Simulation summary

## Cu1 In1 S1 Te1(010) (Cc)
r2SCAN+rVV10 results
E_surf: 0.53 J/m²

## Ca1 Cd1 O8 Te2 (P2/c), neutral O vacancy, O-rich limit
DFT (r2SCAN) results
defect formation energy: 1.94 eV

## Al7 Dy6 Ni16 (Fm-3m)
DFT (r2SCAN) results
remark: 4f moments left out
ferromagnetic stabilization energy relative to the lowest competing magnetic order: 9 meV per magnetic atom

## As1 Ba1 Cu1 (P6_3/mmc)
r2SCAN+rVV10 results
net magnetization: 0.00 Bohr magnetons per atom

## H1 Ir1 Ru3 Te8 (P-1), spin-restricted
DFT (r2SCAN) results
average volume per atom: 21.1 Å³/atom

## Ag1 Al2 Li1 S4 (I-4), P dopant on a S site
the study of a defect (r2SCAN, against HSE06's band edges) results
defect formation energy E_f (E_F at midgap, most favorable chemical potentials): 1.30 eV

## zinc metagermanate ilmenite
r2SCAN+rVV10 results
net magnetization: 0.00 Bohr magnetons per atom

## WRe16OsAs42 (Cm)
r2SCAN+rVV10 results
mass per unit volume: 10.66 g/cm³
ΔE vs. competing phases: 16 meV per atom
energy of cohesion: 4.61 eV atom⁻¹
total DOS at the Fermi energy: 0.19 per eV per atom

## In1 Sb1 Se1 (P3m1)
r2SCANh results
average volume per atom: 33.3 Å³/atom

## Al32 Co15 Zr12 (P4/mmm)
DFT (r2SCAN) results
mass per unit volume: 5.42 g/cm³
ΔE vs. competing phases: 7 meV per atom
energy of cohesion: 4.87 eV atom⁻¹
total DOS at the Fermi energy: 0.42 per eV per atom

## orthorhombic Bi5O7I
r2SCAN+rVV10 results
mass per unit volume: 8.57 g/cm³
ΔE vs. competing phases: -12 meV per atom
energy of cohesion: 3.94 eV atom⁻¹

## F2 Gd1 K1 O1 (Pnma)
an estimate of Ce³⁺'s light (r2SCAN+U ΔSCF and a learned potential's force constants, scaled to measurement) results
predicted energy of the 5d–4f luminescence of Ce³⁺: 2.40 eV

## RaLa3Ga4 (Pmmn)
r2SCAN+rVV10 results
mass per unit volume: 6.31 g/cm³
energy of cohesion: 3.90 eV atom⁻¹
total DOS at the Fermi energy: 0.777 per eV per atom

## N1 V1 Zr1 (P4/nmm)
DFT (r2SCAN) results
ΔE_f: -1.36 eV atom⁻¹

## Ir4 Si4 Zr3 (Immm)
DFT (r2SCAN) results
ΔE_f: -1.07 eV atom⁻¹

## Cs3 Mn2 Se4 (Cmcm)
r2SCAN+rVV10 results
ΔE_f: -1.15 eV atom⁻¹

## Mg2PdTe2 (I-42d), (105) surface
r2SCAN+rVV10 results
E_surf: 0.70 J/m²

## N3 Pa1 Sr2 (Fddd)
hybrid DFT (HSE06) results
calculated bandgap energy: 2.37 eV

## As1 In6 P5(130) (C222)
r2SCAN+rVV10 results
E_surf: 0.82 J/m²

## Ca1 I4 Li1 Na1 (P4_122)
an estimate of Ce³⁺'s light (PBEsol ΔSCF and a learned potential's force constants) results
estimated ΔE_Stokes(Ce³⁺): 0.22 eV
estimated FWHM of each of the two Ce³⁺ emission bands at 300 K: 179 meV

## Ca3 Ge1 S2 Se2 (Cm)
r2SCAN+rVV10 results
bulk modulus B_0: 51 GPa

## Ru2 Sc1 Si2 (I4/mmm)
DFT (r2SCAN) results
ΔE_f: -0.85 eV atom⁻¹

## Gd2Zr2O7 (Amm2)
r2SCAN (on a learned potential's structures, which DFT didn't relax again where its forces were small, with any size correction from that potential's own relaxations) results
remark: here with no correction for the supercell's size
copper interstitial migration energy along the most favorable pathway: 1.36 eV

## Hg3Cd8MoTe8Se4 (Cm), (013) surface
r2SCAN+rVV10 results
remark: perhaps lowered by a distortion
E_surf: 0.35 J/m²